Calculated properties

Q: What does DFT (PBE) give for W7Co (space group Im-3m, No. 229)?
A: The cell volume per atom is 15.6 Å^3/atom.

Q: What does SevenNet-l3i5 (machine-learned potential) give for Si4GeC2Sn (space group Pm, No. 6) (Pm order with 71% unlike pairs)?
A: The cell volume per atom is 16.5 Å^3/atom.

Q: What does DFT (PBE) give for Hf2Au (space group I4/mmm, No. 139) (+4.5% biaxial strain in the (001) plane)?
A: The cell volume per atom is 21.1 Å^3/atom.
As measured, unstrained Hf2Au (I4/mmm) has a volume of 20.19 Å³/atom (diffraction).

Q: What does PET-MAD-S 1.6 (machine-learned potential) give for Sc4N3F3 (space group C2, No. 5) (+2% uniaxial strain along [100])?
A: The cell volume per atom is 12.9 Å^3/atom.